Simulation summary

Calculations on NaCl-type AlN with Ge on 18.8% of cation sites, compensated by 6.25% cation-site vacancies (σ = 0, single SQS configuration, Al36Ge9N48) with r2SCAN+rVV10 (remark: not checked against measurements) yield a lattice constant a of 4.061 Å.
With LDA, we obtain for polar Pca2₁ Hf0.5Zr0.5O2 containing Ga on 6.25% of cation sites together with compensating O-site vacancies on 1.56% of O sites ((001) film, biaxial strain ε = 0%, one quasi-random cation arrangement in a Hf15Zr15Ga2O63 cell) (remark: not checked against measurements) a lattice constant a of 5.185 Å, a lattice constant b of 4.986 Å and a lattice constant c of 5.012 Å.
With LDA, we obtain for Ge-doped rutile TiO2 (1 Ge replacing Ti in 8 formula units) ((110)-oriented film, in-plane lattice fixed to that of IrO2, space group Cm (No. 8), axes as in undistorted rutile, chosen so that a ≤ b) (remark: not checked against measurements; for one orientation of the dopants) a lattice constant a of 4.432 Å, a lattice constant b of 4.432 Å, a lattice constant c of 3.140 Å, a volume per formula unit of 30.83 Å³ and a largest deviation of a cell angle from 90° of 0.2 degrees.
With r²SCAN, we obtain for Ga-doped layered hexagonal Al0.67Sc0.33N (16.7% of cation sites, layers held flat) (+2% biaxial strain relative to the wurtzite phase's (0001) plane, one Al24Sc16Ga8N48 SQS cell) (remark: not checked against measurements) a lattice constant a of 3.338 Å and a lattice constant c of 4.490 Å.
With r²SCAN, we obtain for intermetallic Li2Tl (#63) (cell edges ordered a < c < b) a lattice constant a of 4.720 Å, a lattice constant b of 10.079 Å and a lattice constant c of 4.781 Å.
Calculations on rocksalt-structured GaN with substitutional Y at a cation fraction of 4.17% (σ = 0, single SQS configuration, Ga46Y2N48) with r²SCAN (remark: not checked against measurements) yield a lattice constant a of 4.255 Å.
Calculations on cubic zinc-blende GaN with 8.33% of the cations substituted by Yb (σ = 0, single SQS configuration, Ga44Yb4N48) with r²SCAN (remark: not checked against measurements) yield a lattice constant a of 4.553 Å.
With r2SCAN+rVV10, we obtain for layered hexagonal ZnO alloyed with Li and Ga (8.33% and 8.33% of the cation sublattice, respectively), flat layers imposed (σ = 0, single SQS configuration, Zn40Li4Ga4O48) (remark: not checked against measurements) a lattice constant a of 3.399 Å and a lattice constant c of 4.416 Å.
With r2SCAN+rVV10, we obtain for Sc-doped layered hexagonal GaN (41.7% of cation sites, layers held flat) (+3% biaxial strain relative to the wurtzite phase's (0001) plane, one Ga28Sc20N48 SQS cell) (remark: not checked against measurements) a lattice constant a of 3.433 Å and a lattice constant c of 4.597 Å.
With r²SCAN, we obtain for intermetallic Al5W (#182) a lattice constant a of 4.8692 Å and a lattice constant c of 8.8337 Å.
With r2SCAN+rVV10, we obtain for polar Pca2₁ HfO2 containing Lu on 18.8% of cation sites together with compensating O-site vacancies on 4.69% of O sites (σ = 0, single SQS configuration, Hf26Lu6O61) (remark: not checked against measurements; the polar phase is strongly distorted; a more distorted form of the stress-free polar phase is lower) a lattice constant a of 5.193 Å, a lattice constant b of 5.068 Å and a lattice constant c of 5.114 Å.
Calculations on calcium- and tantalum-codoped wurtzite GaN, with 8.33% and 4.17% of cation sites occupied, respectively (σ = 0, single SQS configuration, Ga42Ca4Ta2N48) with HSE06 (remark: not checked against measurements) yield a lattice constant a of 3.248 Å and a lattice constant c of 5.227 Å.
Calculations on polar Pca2₁ ZrO2 containing Ba on 3.12% of cation sites together with compensating O-site vacancies on 1.56% of O sites ((111) film, biaxial strain ε = -1%, one quasi-random cation arrangement in a Zr31BaO63 cell) with PBEsol (remark: not checked against measurements) yield a lattice constant a of 5.253 Å, a lattice constant b of 5.034 Å and a lattice constant c of 5.077 Å.
Calculations on AlN in the sodium chloride structure with Hf occupying 4.17% of the cation positions and C occupying 4.17% of the anion positions (σ = 0, single SQS configuration, Al46Hf2C2N46) with LDA (remark: not checked against measurements) yield a lattice constant a of 4.050 Å.
Measurements on LiRuGa2 (Fm-3m) find a = 6.077 Å (diffraction). With r²SCAN, we obtain for intermetallic LiRuGa2 (#225) a lattice constant a of 6.001 Å.
Calculations on wurtzite GaN with Ca on 12.5% of the cation sites and Ti on 12.5% of the cation sites (stress-free, one quasi-random Ga36Ca6Ti6N48 cell) with PBEsol (remark: not checked against measurements) yield a lattice constant a of 3.275 Å and a lattice constant c of 5.223 Å.
Calculations on Zr5GeSb3 (P63/mcm) with r²SCAN yield a lattice constant a of 8.668 Å and a lattice constant c of 5.866 Å.
With r²SCAN, we obtain for magnesium-doped wurtzite ZnO (50% of cation sites) ((0001) film, biaxial strain ε = +3%, one quasi-random cation arrangement in a Zn24Mg24O48 cell) (remark: not checked against measurements) a lattice constant a of 3.352 Å and a lattice constant c of 4.932 Å.
Calculations on Al0.75Sc0.25N in the sodium chloride structure with Mg occupying 2.08% of the cation positions and O occupying 2.08% of the anion positions (σ = 0, single SQS configuration, Al35Sc12MgN47O) with r2SCAN+rVV10 (remark: not checked against measurements) yield a lattice constant a of 4.174 Å.
Calculations on magnesium- and hafnium-codoped wurtzite AlN, with 16.7% and 16.7% of cation sites occupied, respectively ((0001) film, biaxial strain ε = -2%, one quasi-random cation arrangement in an Al32Mg8Hf8N48 cell) with LDA (remark: not checked against measurements) yield a lattice constant a of 3.154 Å and a lattice constant c of 5.091 Å.
Calculations on zinc- and hafnium-codoped wurtzite GaN, with 8.33% and 8.33% of cation sites occupied, respectively ((0001) film, biaxial strain ε = -2%, one quasi-random cation arrangement in a Ga40Zn4Hf4N48 cell) with PBEsol (remark: not checked against measurements) yield a lattice constant a of 3.159 Å and a lattice constant c of 5.268 Å.
In experiments on PtZn (P4/mmm), a = 2.864, c = 3.51 Å (diffraction). With RPBE, we obtain for L10 PtZn (#123) a lattice constant a of 2.8988 Å and a lattice constant c of 3.560 Å.
With PBEsol, we obtain for SrTiO3 (perovskite, 4 f.u. cell, 1 Zr in place of Ti) (P1 phase, (110) film, biaxial strain of -2%, a ≤ b in pseudocubic notation) (remark: not checked against measurements; for one orientation of the dopants) a lattice constant a of 3.929 Å, a lattice constant b of 3.948 Å, a lattice constant c of 3.868 Å, a volume per formula unit of 59.97 Å³, a mean bond angle at the anions that join octahedra of 164.0 degrees and a largest deviation of a cell angle from 90° of 2.0 degrees.
With PBEsol, we obtain for polar Pca2₁ Hf0.5Zr0.5O2 containing Sb on 12.5% of cation sites together with compensating O-site vacancies on 3.12% of O sites (σ = 0, single SQS configuration, Hf14Zr14Sb4O62) (remark: not checked against measurements) a lattice constant a of 5.310 Å, a lattice constant b of 5.068 Å and a lattice constant c of 5.090 Å.